Nb2MoAl (Ama2) by r2SCAN meta-GGA -> volume 17 Å³ per atom
Ag2HgSiS4 (No. 31) by HSE06 hybrid DFT -> volume 23 Å³ per atom
YTiCu2Pd4 (No. 25) by HSE06 hybrid DFT -> volume 16 Å³ per atom
CaIr2SiGe (I4mm) by DFT (PBEsol) -> volume 17 Å³ per atom
CaAlF6 (No. 225) by r2SCAN meta-GGA -> volume 16 Å³ per atom
Ti5In2As (No. 69) by r2SCAN meta-GGA -> volume 17 Å³ per atom
Ti2TaZn6 (No. 191) by DFT (PBEsol) -> volume 15 Å³ per atom
NbMnIrAl (No. 216) by DFT (PBEsol) -> volume 14 Å³ per atom
Li2WO4 (R-3) by MACE-MPA-0 (machine-learned potential) -> volume 15 Å³ per atom [observed: volume 13.61 Å³/atom (diffraction)]
ScMo2Al4 (No. 139) by MACE-MPA-0 (machine-learned potential) -> volume 17 Å³ per atom
Heusler ZrPd2In by r2SCAN meta-GGA -> volume 18 Å³ per atom
Nb2TaMo3W3 (No. 8) by PET-OMat-S (machine-learned potential) -> volume 17 Å³ per atom
Fr2Na3Br5 (No. 12) by r2SCAN+rVV10 -> volume 35 Å³ per atom
Ni5As2 (No. 72) by DFT (PBEsol) -> volume 12 Å³ per atom [observed: Ni5As2 (P63cm): volume 12.02 Å³/atom (diffraction)]
Al3GaS2Se4 (P1) by DFT (PBEsol) (remark: doubtful: it relaxed to a cell whose proportions differ from the given one's by over 8%) -> volume 24 Å³ per atom
Ba5SnS6 (No. 12) by PET-OMat-S (machine-learned potential) -> volume 32 Å³ per atom
SrMg2CrN4 (No. 31) by SevenNet-0 (machine-learned potential) -> volume 14 Å³ per atom
La8AgSn2 (No. 12) by DFT (PBEsol) -> volume 31 Å³ per atom
VSnO4 (No. 65) by r2SCAN+rVV10 -> volume 11 Å³ per atom
Pb4Sn4S4Te3Se (Cm) by r2SCAN meta-GGA (remark: doubtful: the cells may differ in a second way, such as a distortion that only some of them made, so their differences needn't come from the stated change) -> volume 29 Å³ per atom
LaRuPdSi2 (I-4m2) by r2SCAN meta-GGA -> volume 18 Å³ per atom
PtAu4Ag4 (I4/mmm) by r2SCAN meta-GGA -> volume 17 Å³ per atom
Ba2HgAsSb (No. 11) by r2SCAN meta-GGA -> volume 37 Å³ per atom
OsSi2 (Cmce) by DFT (PBEsol) -> volume 14 Å³ per atom